We ran r²SCAN+rVV10 on cubic potassium uranium oxide K3U4O12 in Im-3m and found that its theoretical band gap is 0.00 eV. When Ga2AlTe3 in C2/m is calculated with HSE06, the theoretical band gap is 1.72 eV. We ran r2SCAN on triclinic Ag2O7P2Pb in P-1 and found that its theoretical band gap is 2.76 eV. When trigonal barium tantalum oxide Ba5Ta4O15 in P-3m1 is calculated with DD-RSH-CAM with spin-orbit coupling, the theoretical band gap is 5.50 eV. Experimentally, it has an optical gap of 3.97 eV (hexagonal layered perovskite, powder, 298 K, UV-vis diffuse reflectance). We ran evGW0 on Ba3SnO4 in Pmn21 and found that its theoretical band gap is 3.68 eV. We ran HSE06 on orthorhombic zinc vanadium nitride Zn2VN3 in Cmc2_1 and found that its theoretical band gap is 2.34 eV. In the lab, Zn2VN3 (alloy, P63mc) shows a band gap of 2.15 eV (film, optical transmittance edge). When cubic Rh34S30Si in Pm-3m (non-spin-polarized) is calculated with r2SCAN, the theoretical band gap is 0.00 eV. When kermesite (OS2Sb2) in P-1 is calculated with HSE06, the theoretical band gap is 1.98 eV. When chalcopyrite CuGaS2 in I-42d is calculated with DD-r²SCANH with spin-orbit coupling, the theoretical band gap is 2.23 eV. In the lab, CuGaS2 (I-42d) shows a band gap of 2.44 eV (chalcopyrite). We ran r2SCAN on orthorhombic yttrium iron germanide YFe4Ge2 in Pnnm (non-spin-polarized) and found that its theoretical band gap is 0.00 eV. When tetragonal thulium indium telluride Tm2InTe in P4/mmm is calculated with r²SCAN+rVV10 (remark: 4f levels left out), the theoretical band gap is 0.00 eV. We ran HSE06 on trigonal AlGeTe3 in P-31m and found that its theoretical band gap is 1.80 eV. When Sc2Se3 in Fddd (no spin) is calculated with r²SCAN+rVV10, the theoretical band gap is 0.89 eV. In experiments on Sc2Se3 (Fddd), the band gap is 2.13 eV. When Li4Pd2Sn in R-3m is calculated with r²SCAN+rVV10, the theoretical band gap is 0.00 eV. We ran r²SCAN+rVV10 on tetragonal Sc2SiTe in I4_1/amd and found that its theoretical band gap is 0.00 eV. We ran r²SCANh on tetragonal magnesium lead tin phosphide Mg15PbSn16P32 in I-4 and found that its theoretical band gap is 1.08 eV. We ran HSE06 on theta-Al2O3 and found that its theoretical band gap is 6.61 eV. Experimentally, it has a band gap of 7.4 eV (θ). We ran r2SCAN on tetragonal potassium strontium bismuth oxide KSrBi2O6 in I-42m and found that its theoretical band gap is 0.00 eV. When orthorhombic CCa4N4 in Pnma is calculated with HSE06, the theoretical band gap is 2.79 eV. When orthorhombic AsBa2IS3 in Pnma is calculated with G0W0 with spin-orbit coupling, the theoretical band gap is 4.09 eV. We ran r²SCAN+rVV10 on rhombohedral zinc aluminum bismuth telluride ZnAlBiTe in R3m and found that its theoretical band gap is 0.75 eV. When monoclinic ordered Ga0.25Al0.75N in Pm is calculated with HSE06, the theoretical band gap is 4.93 eV. As measured, Ga0.25Al0.75N (alloy, P63mc) has a band gap of 5.2 eV (film, doped, 295 K, photoluminescence). We ran HSE06 on monoclinic barium strontium tungsten oxide Ba2SrWO6 in C2/m and found that its theoretical band gap is 4.32 eV. We ran HSE06 on monoclinic rubidium mercury bromide Rb2Hg3Br8 in Cm and found that its theoretical band gap is 3.18 eV. When BiGaO3 in R3c is calculated with HSE06, the theoretical band gap is 4.25 eV. We ran HSE06 on cubic barium zinc molybdenum oxide Ba2ZnMoO6 in Fm-3m and found that its theoretical band gap is 3.62 eV. We ran HSE06 on monoclinic platinum selenide Pt2Se3 in C2/m and found that its theoretical band gap is 0.00 eV. When Bi8NiIn3Nb4O28 in P1 is calculated with r2SCAN, the theoretical band gap is 0.40 eV. When orthorhombic Ba2GeO4 in Pna2_1 is calculated with HSE06, the theoretical band gap is 5.99 eV. We ran G0W0 with spin-orbit coupling on orthorhombic cesium antimonide CsSb in P2_12_12_1 and found that its theoretical band gap is 1.42 eV. Experimentally, it has a band gap of 0.8 eV. When cubic yttrium nitride YN in F-43m is calculated with HSE06, the theoretical band gap is 3.05 eV. When YN (Fm-3m) is measured, the band gap is 1.5 eV. When Aurivillius-phase Bi2O9SrTa2 in Cmc2_1 is calculated with DD-r²SCANH with spin-orbit coupling, the theoretical band gap is 4.37 eV. When it is measured, the band gap is 3.94 eV (photoconductivity).